Computed values

Q: What does PBE give for a sheet of HfSSe (-0.8% uniaxial strain along a shortest lattice vector)?
A: The ionization energy is 5.60 eV.

Task: estimate the PBEsol result for ordered Hf0.25Zr0.75O2 in No. 115.
Answer: isotropic shear modulus μ (Hill approximation) 75.00 GPa, Hill Young's modulus E_H 199.4 GPa, C11 379.8 GPa, C12 229.1 GPa and C13 66.94 GPa

Q: What does r2SCAN give for YLuSi2O7 in No. 12 (-1.5% biaxial strain in the (100) plane, other dimensions held)?
A: The theoretical band-gap energy is 5.49 eV.

Q: What does r2SCAN give for Ba4SbNbS8 in No. 12?
A: The theoretical band-gap energy is 0.00 eV.

Q: What does r2SCAN give for Sc2InN3 (scandium indium nitride) in No. 123 (+4.5% uniaxial strain along [001]) (remark: without LO-TO splitting)?
A: The highest phonon wavenumber at q = 0 (without LO–TO splitting) is 575 cm⁻¹.

Task: estimate the r2SCAN+rVV10 result for InB2N3 in No. 12 (remark: doubtful: it includes the strain energy of another functional's geometry).
Answer: formation enthalpy -0.47 eV atom⁻¹

Q: What does LDA give for Ti2Ni2GeSi in No. 11 (remark: doubtful: the average over energy may be far from the value at the Fermi level itself, and can even change the other way)?
A: The mean density of states in a window of roughly ±0.4 eV centred on E_F is 0.558 states/eV per atom.

Q: What does LDA give for ε-TiH2 in I4/mmm (+0.5% biaxial strain in the (110) plane)?
A: The volume per atom is 6.8 Å^3/atom.
As measured, unstrained TiH2 (I4/mmm) has a volume of 7.25 Å³/atom (diffraction).

Task: estimate the revPBE result for AuCu3-type LuPd3 (remark: without LO-TO splitting).
Answer: highest phonon wavenumber at q = 0 (without LO–TO splitting) 155 cm⁻¹

Q: What does SevenNet-l3i5+D3(BJ) (machine-learned potential) give for Ti2N2S in No. 36?
A: The isotropic shear modulus μ (Hill approximation) is 16.43 GPa, the Hill Young's modulus E_H is 43.15 GPa, the ν_H is 0.313, the longitudinal wave velocity of the polycrystalline aggregate is 4.442 km/s, the polycrystalline transverse sound velocity is 2.316 km/s and the Debye temperature from elastic constants is 300.6 K.

Q: What does MACE-MPA-0 (machine-learned potential) give for TiGaSb in Fdd2 (+2.4% biaxial strain in the (010) plane, other dimensions held)?
A: The strain energy is 10.27 meV atom⁻¹ and the mean in-plane stress σ_∥ (positive = tensile) is 3.462 GPa.

Q: What does r2SCAN give for CsCl-type RuAl (+2.4% biaxial strain in the (001) plane, other dimensions held)?
A: The theoretical band-gap energy is 0.00 eV.
In experiments on unstrained RuAl (Pm-3m), the band gap is 0 eV (metallic, no gap).

Q: What does PBE give for NiTe (nickel telluride) in No. 166?
A: The theoretical band-gap energy is 0.00 eV.

Task: estimate the MACE-MPA-0 (machine-learned potential) result for alumotantite (AlTaO4) (remark: without LO-TO splitting).
Answer: highest phonon wavenumber at q = 0 (without LO–TO splitting) 813 cm⁻¹

Task: estimate the LDA result for ordered In0.75Ga0.25 in No. 225.
Answer: formation enthalpy 0.07 eV atom⁻¹

Q: What does PBEsol give for Y2ScAlN4 in R3m?
A: The isotropic shear modulus μ (Hill approximation) is 113.6 GPa, the Hill Young's modulus E_H is 284.7 GPa, the C11 is 341.8 GPa, the C12 is 130.7 GPa and the C13 is 97.08 GPa.

Task: estimate the PBEsol result for MgZn2O3 (magnesium zinc oxide) in No. 12 (+1.5% biaxial strain in the (001) plane).
Answer: electron band mass 0.22 m0

Task: estimate the PBE+D3(BJ) result for a freestanding sheet of GeS (+0.75% biaxial strain in its plane).
Answer: theoretical band-gap energy 1.66 eV

Q: What does PBE+U give for Ba3Cr2O7 (barium chromium oxide) in No. 64?
A: The volume per atom is 14.1 Å^3/atom.

Task: estimate the MACE-MPA-0 (machine-learned potential) result for FeCr2Se4 (iron chromium selenide) in No. 12 (-3% biaxial strain in the (010) plane).
Answer: volume per atom 18.4 Å^3/atom

Task: estimate the r2SCAN result for ordered In0.5Ga0.5Se in No. 23 (+0.75% biaxial strain in the (001) plane).
Answer: unit-cell parameter a 6.608 Å, b-axis lattice constant 8.001 Å, unit-cell parameter c 7.975 Å, D_calc 5.395 g cm⁻³, mean nearest-neighbor separation 2.679 Å and d_min(Ga–first shell) 2.441 Å

Task: estimate the PBE0 result for 3C-SiC.
Answer: theoretical E_g^dir 6.550 eV
Experiment gives it a smallest direct gap of 6.0 eV (cubic, 300 K).

Task: estimate the mBJ result for ScInAlN3 in I4mm.
Answer: hole conductivity effective mass (directional harmonic mean) 0.661 m0

Task: estimate the PBEsol result for the Ti-Mo-Co compound TiMoCo4 in No. 216 (+1.5% uniaxial strain along [111], other dimensions held).
Answer: mean density of states in a window of roughly ±0.2 eV centred on E_F 1.777 states/eV per atom, strain energy 3.237 meV atom⁻¹ and uniaxial stress (+ tensile, − compressive) 6.546 GPa

Q: What does PET-OMat-S (machine-learned potential) give for the Fe-Pd-Ni compound Fe3PdNi2 in No. 12?
A: The formation enthalpy is 0.01 eV atom⁻¹.

Task: estimate the PBEsol result for InAlNSb in No. 160 (at 4 GPa).
Answer: theoretical band-gap energy 0.00 eV

Q: What does mBJ give for Fe3GaO6 (iron gallium oxide) in No. 146?
A: The maximum local spin moment is 4.088 Bohr magnetons.

Q: What does WC give for YB6 (yttrium boride) in No. 221?
A: The volume per atom is 9.7 Å^3/atom.

Task: estimate the PET-OMAD-S (machine-learned potential) result for rock-salt NaH (-1.5% biaxial strain in the (001) plane).
Answer: volume per atom 13.4 Å^3/atom
When unstrained NaH (Fm-3m) is measured, the volume is 14.53 Å³/atom (diffraction).

Q: What does PET-OMat-S (machine-learned potential) give for In2GaPAs2 in No. 8?
A: The formation enthalpy is -0.26 eV atom⁻¹.

Task: estimate the PET-OMat-S (machine-learned potential) result for CsPbClI2 in Pmmm (remark: without LO-TO splitting).
Answer: highest phonon wavenumber at q = 0 (without LO–TO splitting) 89 cm⁻¹

Task: estimate the r2SCAN result for cubic SbK3.
Answer: lowest ω_opt(Γ) (< 0 if imaginary) 62.36 cm⁻¹